Simulation summary

Pd2PtNi5 (P4/mmm) / SevenNet-l3i5 (machine-learned potential) / GH 61.99 GPa / modulus of elasticity (Hill average) 167.4 GPa / c11 284.5 GPa / c12 123.0 GPa / c13 162.4 GPa / c33 215.3 GPa
W2IrCo5 (Amm2) / MACE-MPA-0 (machine-learned potential) / bulk elastic modulus 291 GPa
AuAg9In2 (Cmmm), under biaxial strain of +2.4% in the (001) plane, other dimensions fixed / DFT-PBE (remark: doubtful) / energy difference ΔE with respect to the unstrained lattice 10.93 meV per atom
rock-salt TiC (Fm-3m) / DFT-PBE (remark: without LO-TO splitting) / top zone-centre optical mode 515 cm-1
Sb2Se2Te (R3m), biaxial ε∥ = +1.5%, (0001) plane / PET-MAD-S 1.6+D3(BJ) (machine-learned potential) / lowest zone-centre optic mode frequency (negative when imaginary) 46.60 cm-1
Sc2PbSnO6 (Pmm2) / PBE0 / calculated Eg 2.68 eV
AlGaAs2 (P3m1) / DFT-PBEsol / electron effective mass m* 0.07 m₀
GaAlO3 (R3m) / MACE-MPA-0 (machine-learned potential) / heat of formation -2.04 eV atom⁻¹
body-centered cubic Na / DFT-PBEsol / V/N 36.3 Å3/atom [experimental value: volume = 37.71 Å³/atom (5 K, diffraction)]
TiTaCSi (R3m) / WC / electronic DOS in a window of about ±0.2 eV centered on the Fermi energy 0.594 states/eV per atom / Fermi-surface average of vF 4.365 10⁵ m/s
Zr3AlN (Cmcm), biaxial ε∥ = -0.5%, (001) plane / DFT-PBE / calculated Eg 0.00 eV
Ba2O3 (I41md) / MACE-MPA-0 (machine-learned potential) / V/N 19.6 Å3/atom